MgTiAgIn (P4mm, #99); PET-OMat-S (machine-learned potential); K<sub>0</sub>: 71 GPa
Al<sub>6</sub>GaN<sub>3</sub>As<sub>4</sub> (R3m, #160); GAM; near-Fermi-level density of states (DOS, window half-width ≈ 0.4 eV): 0.065 states/eV per atom
MgPt<sub>2</sub>Zn<sub>3</sub> (P6/mmm, #191); PET-OMat-S (machine-learned potential) (remark: without LO-TO splitting); top zone-centre optical mode: 277 1/cm
InGa<sub>2</sub>Al<sub>2</sub>P<sub>5</sub> (R3m, #160); PET-OMat-S (machine-learned potential); lowest q = 0 optical phonon frequency ν<sub>opt</sub> (minus sign if imaginary): 48.21 1/cm; directionally averaged lattice thermal conductivity κ<sub>L</sub> at 300 K: 29.18 W/(m·K); phonon thermal conductivity perpendicular to the c-axis at 300 K: 36.09 W/(m·K); κ<sub>l</sub>,avg (300 K, no isotope scattering): 29.76 W/(m·K)
Mn<sub>2</sub>Co<sub>3</sub>Al (Cmmm, #65), +2.25% biaxial strain in the (100) plane, other dimensions held; DFT-r2SCAN (remark: without LO-TO splitting); top zone-centre optical mode: 358 1/cm
BaCa (Cmmm, #65); SG4 (remark: without LO-TO splitting); top zone-centre optical mode: 121 1/cm
HfRhCuZn (I-4m2); SCAN; cell volume per atom: 14.5 Å³/atom
Ba<sub>3</sub>Pd<sub>3</sub>Zn<sub>3</sub>Ga<sub>2</sub>Si (Cm, #8); DFT-PBEsol; cell volume per atom: 23.5 Å³/atom
Ir<sub>3</sub>Ga<sub>2</sub>Al (P4/mmm, #123), +1.5% biaxial strain in the (001) plane; DFT-r2SCAN; out-of-plane strain ε<sub>⊥</sub> for the (001) orientation: -1.468 %
rock-salt TiN (Fm-3m), +3.6% shear strain between [001] and [110]; DFT-r2SCAN; near-Fermi-level density of states (DOS, window half-width ≈ 0.2 eV): 0.406 states/eV per atom; Fermi-surface average of v<sub>F</sub>: 7.225 10⁵ m/s; orientationally averaged unscreened plasma frequency: 7.844 eV; orientation-averaged ρλ product: 6.001 10⁻¹⁶ Ω m²; strain energy: 7.041 meV atom⁻¹; shearing stress: 6.444 GPa; vs measured: unstrained TiN (Fm-3m): plasma energy 7 eV
Mg<sub>3</sub>CdO<sub>4</sub> (P4/nmm, #129); DFT-PBEsol; CBM effective mass: 0.30 m_0
Ti<sub>6</sub>Mo<sub>2</sub>CuNi<sub>3</sub> (I4mm, #107); MS-B86bl; computed band gap: 0.00 eV
LiCa<sub>2</sub>SbO (P4/mmm, #123); TASK; computed E<sub>g</sub>^dir: 1.231 eV
VPt3 (Pm-3m), -1.5% uniaxial strain along [001]; HISS; cell volume per atom: 14.7 Å³/atom; vs measured: unstrained VPt3 (Pm-3m): volume 14.59 Å³/atom (diffraction)
Sn2Si3Ge3 (Pm), -1% uniaxial strain along [001]; GFN1-xTB (tight binding); strain energy: 0.698 meV atom⁻¹; stress along the uniaxial loading direction (positive for tension): -0.862 GPa
Y2AsBi (P4/nmm); DFT-PBEsol; near-Fermi-level density of states (DOS, window half-width ≈ 0.2 eV): 0.253 states/eV per atom